α-Ti (P63/mmc): theory against experiment

Bulk modulus: calculated: LDA 127 GPa; PBEsol, Reuss's bound at 300 K, on the crystal relaxed again in that 116 GPa; optB86b-vdW 117 GPa; revTPSS 121 GPa; RPBE 105 GPa; r²SCAN+D4 118 GPa; PET-OMat, Reuss's bound at 300 K, on a structure that the potential relaxed and DFT didn't 87.1 GPa; PBEsol 119.2 GPa; PBE0 130 GPa; AM05 118 GPa; MEAM (force field) 109.9 GPa; HSE06 127 GPa; r2SCAN 117.6 GPa; OFR2 121 GPa | measured: 107.7 GPa (293 K)
C33: calculated: PBE0 256 GPa; LDA 205 GPa; optB86b-vdW 194 GPa; RPBE 180 GPa; HSE06 229 GPa; revPBE+D3 214 GPa; GFN1-xTB (tight binding) 227.6 GPa; SevenNet-l3i5 (machine-learned potential) 143.4 GPa; r²SCANh 214 GPa; HSE06+D3 247 GPa; vdW-DF3-opt2 194 GPa; PBE 189.5 GPa; r²SCAN+D4 199 GPa; PBEsol 199.3 GPa | measured: 180.7 GPa (single crystal, 300 K); 181 GPa (hcp); 189.4 GPa (hcp, single crystal, 73 K)
Shear modulus: calculated: LDA 37.99 GPa; PBE+D3 49.5 GPa; PBE0 84.8 GPa; PBEsol 45.07 GPa; SCAN 53.7 GPa; PBE 45.56 GPa; r2SCAN 53.6 GPa; MS2 61 GPa; GFN1-xTB (tight binding) 55.89 GPa; CHGNet 0.3.0 (machine-learned potential) 9.15 GPa; vdW-DF-cx 47.6 GPa; HSE06 73.3 GPa; spline MEAM (force field) 47.98 GPa; SevenNet-0 (machine-learned potential) 8.89 GPa | measured: 44 GPa (hexagonal); 43.8 GPa (293 K)
Band gap: calculated: TPSS 0.00 eV; r2SCAN 0.00 eV; PBE 0.00 eV; revPBE+SOC 0.00 eV; WC+SOC 0.00 eV; LDA (VWN) 0.00 eV; TM 0.00 eV; PBEsol 0.00 eV; vdW-DF2 0.00 eV; LDA 0.00 eV; HSEsol 0.00 eV; mBEEF 0.00 eV; HSE06 0.00 eV; revTPSS 0.00 eV | measured: 0 eV (a metal, no gap)
Grüneisen parameter at 300 K: calculated: PET-OMAD-S (machine-learned potential) 0.554; r2SCAN 1.099; PBEsol 1.102; r²SCAN, quasi-harmonic to first order 1.15 | measured: 1.2; 1.25; 1.09 (zero-pressure value)
Young's modulus: calculated: B3LYP 177 GPa; LAK 153 GPa; PBE0 209 GPa; HSE06 185 GPa; SCAN 140 GPa; rVV10 125 GPa; r2SCAN 139 GPa; MS2 157 GPa; rev-vdW-DF2 112.8 GPa; r²SCAN+rVV10 141 GPa; BLYP 112 GPa; revPBE 125 GPa; PBEsol 120.1 GPa; PBE 120.4 GPa | measured: 107 GPa (in tension); 110 GPa (annealed); 116 GPa (hcp, 293 K)